First-principles data

When WMoSe₂Te₂ [P6̄m2] is calculated with rVV10, the V/N is 23.9 A^3/atom.
When SbAs₂P₉ [P1] is calculated with optB88-vdW, the V/N is 21.5 A^3/atom.
We ran SevenNet-l3i5+D3(BJ) (machine-learned potential) on copper(I) dicyanamide (CuC₂N₃) [Cmcm] (biaxial ε_∥ = +2%, (010) plane) (remark: doubtful: it relaxed to a cell whose proportions differ from the given one's by over 8%) and found that its elastic strain energy is 1.414 meV per atom and its average of the two in-plane principal stresses (tension taken as positive) is 1.024 GPa.
When cadmium monoxide (CdO) [F4̄3m] is calculated with r2SCAN meta-GGA, the V/N is 16.5 A^3/atom. When CdO (Fm-3m) is measured, the volume is 12.95 Å³/atom (diffraction).
When InAl3AsSb3 [R3m] is calculated with mBEEF, the hole conductivity effective mass (directional harmonic mean) is 0.186 m_0.
When TiZrTe₄ [P2/m] (biaxial ε_∥ = +1.2%, (100) plane) is calculated with HSE06+D3(BJ), the V/N is 26.5 A^3/atom.
We ran r2SCAN meta-GGA on disodium peroxide (NaO) [P6₃/mmc] (pressure: 1.5 GPa) and found that its a-axis length is 3.656 Å, its c-axis lattice parameter is 8.197 Å, its volumetric mass density is 2.730 g/cm³, its average nearest-neighbor distance ⟨d_NN⟩ is 1.952 Å, its shortest bond length from O to its first coordination sphere is 1.547 Å and its distance from oxygen to the furthest atom in its first coordination sphere is 1.547 Å. As measured, NaO (P-62m) at ambient pressure has a density of 2.55 g/cm³ (293 K).
When ZnRbSbI₆ [P312] is calculated with RS-DDH, the theoretical E_gap is 3.62 eV.
When CdZnLa₂Cs₂Se₆ [Amm2] (lattice parameters set to Cs₂La₂ZnCdTe₆ values) is calculated with HSE06 hybrid DFT, the theoretical min. direct gap is 2.836 eV.
When L12 Rh₃Zr [Pm3̄m] (biaxial ε_∥ = +2.4%, (111) plane) is calculated with r²SCAN-L, the V/N is 16.0 A^3/atom. In the lab, unstrained Rh3Zr (Pm-3m) shows a volume of 15.06 Å³/atom (diffraction).
When Cu₄NiZr [F4̄3m] (lattice parameters set to ZrAuCu₄ values) is calculated with PBEsol+DMFT, the largest persistent d-electron local moment in the paramagnet is 0.077 μB, the largest equal-time local magnetic moment of any d shell is 1.004 μB and the quasiparticle mass renormalization is 1.134.
We ran DFT (PBEsol) on VMo3Cu4Al4 [I4mm] (at 4 GPa) and found that its lowest optical-branch frequency at the BZ center (negative for an imaginary mode) is 15.62 1/cm.
When SrAg2Al3 [P6/mmm] is calculated with r2SCAN meta-GGA, the a-axis length is 5.628 Å, the c-axis lattice parameter is 4.414 Å, the volumetric mass density is 5.271 g/cm³ and the average nearest-neighbor distance ⟨d_NN⟩ is 2.825 Å.
We ran r2SCAN meta-GGA on Au₂InAsS₄ [P1] and found that its bulk elastic modulus is 17 GPa.
We ran DFT (PBEsol) on L12 Rh₃Nb (biaxial ε_∥ = +1.5%, (110) plane) and found that its density of states within about 0.2 eV of the Fermi energy is 0.575 states/eV per atom, its Fermi velocity averaged over the Fermi surface is 5.146 10⁵ m/s, its elastic strain energy is 11.36 meV per atom and its average of the two in-plane principal stresses (tension taken as positive) is 8.329 GPa.
We ran LDA+U on CoSrF₆ [R3̄m] (uniaxial strain ∥ [11̄00]: +2.25%) and found that its theoretical E_gap is 0.80 eV.
When Cu3Au-type Pt₃Ti (pressure: 8 GPa) is calculated with MEAM (force field) (remark: without LO-TO splitting), the highest phonon wavenumber at q = 0 (without LO–TO splitting) is 321 1/cm.
We ran r2SCAN meta-GGA on Ca2RhNiZn [Imm2] and found that its lowest optical-branch frequency at the BZ center (negative for an imaginary mode) is 113.2 1/cm.
When hexagonal gallium mononitride (biaxial ε_∥ = +1%, (112̄0) plane) is calculated with HSE06 hybrid DFT, the theoretical E_gap is 3.02 eV. Experiment gives unstrained GaN (2H, P63mc) a band gap of 3.39 eV (direct).
We ran DFT (PBEsol) on wurtzite AlP [P63mc] and found that its energy difference ΔE with respect to the zincblende phase is 2.68 meV per atom.
When BaCd5 [P6/mmm] is calculated with DFT (PBEsol), the electron-phonon resistivity at 300 K is 22.9 micro-ohm cm.
We ran DFT (PBEsol) on RbKS [F-43m] and found that its CBM effective mass is 0.35 m_0.
When ScErO₂ [R3̄m] is calculated with MS-B86bl, the V/N is 17.0 A^3/atom.
When NiW₃Ta₂ [R3̄m] is calculated with DFT (PBEsol), the bulk elastic modulus is 263 GPa.
We ran PET-OMat-S (machine-learned potential) on InCu₄Mn [F4̄3m] (uniaxial strain ∥ [110]: +3%) and found that its elastic strain energy is 3.877 meV per atom and its uniaxial stress σ (positive in tension) is 2.844 GPa.
We ran CAM-B3LYP on zinc-blende BeSe [F-43m] (+1.2% biaxial strain in the (111) plane) (remark: without LO-TO splitting) and found that its highest phonon wavenumber at q = 0 (without LO–TO splitting) is 505 1/cm. Experimentally, BeSe (F-43m) has a highest zone-centre phonon of 501 cm⁻¹ (film, Raman scattering).
We ran SCAN+rVV10 on Pt₃TeS₅ [Cm] and found that its heat of formation is -0.54 eV per atom.
When Ba3SrSn2S8 [C2] is calculated with r2SCAN meta-GGA, the heat of formation is -1.69 eV per atom.
When PdV [Pmma] (uniaxial strain ∥ [100]: +0.75%) is calculated with MEAM (force field) (remark: without LO-TO splitting), the highest phonon wavenumber at q = 0 (without LO–TO splitting) is 255 1/cm.
We ran rMS-RPBEl on GaBa₃O [Pm3̄m] and found that its V/N is 32.9 A^3/atom.
When PdBa₂Se [R3̄m] is calculated with vdW-DF2, the V/N is 39.2 A^3/atom.
When Fe₃SnGe₂ [P6/mmm] (uniaxial strain ∥ [112̄0]: -1.5%) is calculated with DFT (PBEsol) (remark: without LO-TO splitting), the highest phonon wavenumber at q = 0 (without LO–TO splitting) is 314 1/cm.